Calculated properties

Crystal & Space group & measured & Theory & Volume [Å³/atom] \\
\hline
Ba$_{3}$MgAu$_{5}$ & P-62m, hexagonal & - & DFT-r2SCAN & 29 \\
Mn$_{2}$Co$_{2}$GeSi & P4mm, tetragonal & - & DFT-r2SCAN & 13 \\
BaPt & Fm-3m, cubic & BaPt (P63/mmc): volume = 30.01 Å³/atom (293 K, diffraction) & DFT-r2SCAN & 33 \\
BaSrI$_{4}$ & P2$_{1}$2$_{1}$2$_{1}$, orthorhombic & - & r2SCAN+rVV10 & 44 \\
BaRh4Al4 & P4/nmm & - & r2SCAN+rVV10 & 17 \\
Zn$_{2}$GeSiN$_{4}$ & I-4, tetragonal & - & DFT-r2SCAN & 11 \\
Ta$_{4}$GaSn$_{2}$C$_{2}$ & P-6m2, hexagonal & - & DFT-r2SCAN & 17 \\
Ba$_{2}$MgS$_{3}$ & Pnma, orthorhombic & - & DFT-r2SCAN & 28 \\